CuC3N3H4Cl (P-1): calculated and measured properties

Volume
- calculated, r²SCAN+rVV10: 10.74 Å³/atom
- expt.: 11.39 Å³/atom (203 K, diffraction)